According to DFT (PBEsol), FeSb2 in I4/mcm, #140 (+1% uniaxial strain along [001]) has a calculated band gap of 0.00 eV. As measured, unstrained FeSb2 (marcasite, orthorhombic Pnnm) has a band gap of 0.03 eV (single crystal, four-probe resistivity). According to GW (G₀W₀@PBE), NaLi5P2 in P3m1 (+2% biaxial strain in the (0001) plane) has a calculated band gap of 1.76 eV. At the HSE06 hybrid DFT level, LiCaSb in P4/nmm, #129 (+2% biaxial strain in the (001) plane) shows a calculated band gap of 1.50 eV. At the PBE0@PBE level, Ga2AlAs2Sb in Imm2, #44 (+2.25% uniaxial strain along [100], other dimensions held) shows a calculated band gap of 1.52 eV. At the DFT (PBEsol) level, Ca2NBr in R-3m (+0.75% biaxial strain in the (0001) plane) shows a calculated band gap of 2.33 eV. According to r2SCAN meta-GGA, chalcopyrite LiGaTe2 has a calculated band gap of 2.07 eV. In experiments on it, the band gap is 2.41 eV (chalcopyrite, single crystal, 298 K). According to DFT (PBEsol), SiGeO4 in P1 (P1 order with 62% unlike pairs) has a calculated band gap of 4.22 eV. According to r2SCAN meta-GGA, TaMnCoAl in F-43m, #216 (-0.75% uniaxial strain along [110]) has a calculated band gap of 0.37 eV. According to r2SCAN meta-GGA, ordered Ga0.5Al0.5N in P3m1, #156 (+1% biaxial strain in the (0001) plane, other dimensions held) has a calculated band gap of 3.27 eV. According to PBE+U, wurtzite CuCl has a calculated band gap of 2.10 eV. Experimentally, CuCl (F-43m) has a band gap of 3.4 eV (direct). At the DFT (PBEsol) level, LaNi2Zn in P63/mmc, #194 (+3% biaxial strain in the (10-10) plane) shows a calculated band gap of 0.00 eV. According to DFT (PBEsol), ordered Hf0.8Ti0.2N in I4/mmm, #139 (+1% biaxial strain in the (001) plane) has a calculated band gap of 0.00 eV. According to HSE06 hybrid DFT, ordered InP0.5As0.5 in P3m1, #156 has a calculated band gap of 0.43 eV. According to GW (G₀W₀@PBE), calcite-type InBO3 in R-3c (-1.5% biaxial strain in the (0001) plane) has a calculated band gap of 5.02 eV. As measured, unstrained InBO3 (calcite type, R-3c) has a band gap of 5.3 eV (powder). According to HSE06@PBE, ordered Cs0.5Rb0.5I4 in Pc, #7 has a calculated band gap of 2.61 eV. At the PBE+D3(BJ) level, beta-HGaO2 (at 10 GPa) shows a calculated band gap of 3.61 eV. When HGaO2 (α, orthorhombic, Pnma) is measured, the optical gap is 5.27 eV (direct allowed, sol-gel film on quartz annealed at 300 C, UV-VIS absorption).